With SevenNet-0 (machine-learned potential), we obtain for Al1 N1 Zr2 (No. 12) a volume of 16.7 Å³ per atom.

Calculations on Tl2VF6 (Fm-3m) (+0.8% uniaxial strain along [111]) with PBEsol yield a volume of 17.0 Å³ per atom.

With r2SCAN, we obtain for Ga1 In1 N5 Sc1 Y2 (No. 8) a volume of 15.4 Å³ per atom.

With vdW-DF3-opt2, we obtain for rhombohedral selenium (No. 148) (at 6 GPa) a volume of 21.7 Å³ per atom. In the lab, Se (R-3) at ambient pressure shows a volume of 27.51 Å³/atom (diffraction).